Simulation summary

magnesium tin nitride [P3m1]; DFT (PBE) (remark: without LO-TO splitting); top zone-centre optical mode 639 1/cm
Co₃Ag₃Ga₂ [Pmmm]; MACE-MPA-0 (machine-learned potential) (remark: without LO-TO splitting); top zone-centre optical mode 219 1/cm
ordered SnSe₀.₂Te₀.₈ [I4/mmm]; DFT (PBEsol) (remark: without LO-TO splitting); top zone-centre optical mode 127 1/cm
CaAl₂ZrO₆ [P4/mmm]; DFT (PBE) (remark: without LO-TO splitting); top zone-centre optical mode 796 1/cm
fluorite-type PtSn₂, -2.4% biaxial strain in the (001) plane; DFT (PBEsol) (remark: without LO-TO splitting); top zone-centre optical mode 157 1/cm
MgZnCl4 [C2/m], +0.8% biaxial strain in the (100) plane; PBE+D3(BJ) (remark: without LO-TO splitting); top zone-centre optical mode 318 1/cm
cubic BAs [F-43m]; DFT (PBEsol) (remark: without LO-TO splitting); top zone-centre optical mode 691 1/cm [lab value: highest zone-centre phonon = 698 cm⁻¹ (zinc blende, single crystal, 294 K, Raman spectroscopy)]
α-silicon nitride; DFT (PBEsol) (remark: without LO-TO splitting); top zone-centre optical mode 1014 1/cm [lab value: highest zone-centre phonon = 1034 cm⁻¹ (powder, Raman spectroscopy at room temperature)]
ordered Sn₀.₂₅Si₀.₇₅ [R3̄m]; GFN1-xTB (tight binding) (remark: without LO-TO splitting); top zone-centre optical mode 544 1/cm
B1 silver bromide, -0.5% biaxial strain in the (111) plane; DFT (r2SCAN) (remark: without LO-TO splitting); top zone-centre optical mode 85 1/cm [lab value: unstrained AgBr (Fm-3m): highest zone-centre phonon = 85 cm⁻¹ (25 K, far-infrared reflection)]
YSc₂InN₄ [P2/m]; PET-OMat-S (machine-learned potential) (remark: without LO-TO splitting); top zone-centre optical mode 593 1/cm
Ta₃SiC₄ [P4̄3m]; DFT (PBEsol) (remark: without LO-TO splitting); top zone-centre optical mode 722 1/cm
PZT 50/50 [Pmm2]; DFT (PBEsol) (remark: without LO-TO splitting); top zone-centre optical mode 714 1/cm
WTaAl10 [P312]; SevenNet-l3i5 (machine-learned potential) (remark: without LO-TO splitting); top zone-centre optical mode 325 1/cm
Na₃LiAl₄O₈ [C2]; MACE-MPA-0 (machine-learned potential) (remark: without LO-TO splitting); top zone-centre optical mode 848 1/cm
TaGe2 [I4/mmm], +3% uniaxial strain along [100], other dimensions held; PET-OMat-S (machine-learned potential) (remark: without LO-TO splitting); top zone-centre optical mode 204 1/cm
ordered Sn₀.₅Si₀.₅C [P4̄m2], on the lattice of TiSiC2; DFT (PBE) (remark: without LO-TO splitting); top zone-centre optical mode 785 1/cm
Fe₃PtSeTe₃ [P3m1]; SevenNet-0 (machine-learned potential) (remark: without LO-TO splitting); top zone-centre optical mode 203 1/cm
nickel fluoride [P4₂/mnm], on the lattice of VF2; RPBE (remark: without LO-TO splitting); top zone-centre optical mode 401 1/cm
tetragonal VIr, +1.5% biaxial strain in the (001) plane; revPBE (remark: without LO-TO splitting); top zone-centre optical mode 219 1/cm
h-scandium nitride [P6₃/mmc]; DFT (r2SCAN) (remark: without LO-TO splitting); top zone-centre optical mode 519 1/cm [lab value: ScN (Fm-3m): highest zone-centre phonon = 340.7 cm⁻¹ (film, spectroscopic ellipsometry)]
HgZnTe2 [P3m1]; DFT-LDA (remark: without LO-TO splitting); top zone-centre optical mode 181 1/cm
ScBiAlInO₆ [R3]; SevenNet-0 (machine-learned potential) (remark: without LO-TO splitting); top zone-centre optical mode 599 1/cm
In₃BP₄ [P4̄3m]; PBEsol+D3(BJ) (remark: without LO-TO splitting); top zone-centre optical mode 580 1/cm
titanium arsenide [Fm3̄m], -3% biaxial strain in the (001) plane; DFT (PBE) (remark: without LO-TO splitting); top zone-centre optical mode 314 1/cm
auricupride (Cu₃Au); DFT-LDA (remark: without LO-TO splitting); top zone-centre optical mode 247 1/cm
In4NPAs2 [Pm]; PET-OMAD-S (machine-learned potential) (remark: without LO-TO splitting); top zone-centre optical mode 476 1/cm
AgCuBr₂ [P3m1]; SevenNet-l3i5+D3(BJ) (machine-learned potential) (remark: without LO-TO splitting); top zone-centre optical mode 184 1/cm
Mo2Zr2TiN5 [R-3m]; MACE-MPA-0 (machine-learned potential) (remark: without LO-TO splitting); top zone-centre optical mode 466 1/cm
α′-Ag₃In [Pm3̄m]; DFT (r2SCAN) (remark: without LO-TO splitting); top zone-centre optical mode 149 1/cm
Ga₃Al₃As₅Sb [P3m1]; DFT-LDA (remark: without LO-TO splitting); top zone-centre optical mode 379 1/cm
WMoS₂Se₂ [Cm]; PBE+D3(BJ) (remark: without LO-TO splitting); top zone-centre optical mode 429 1/cm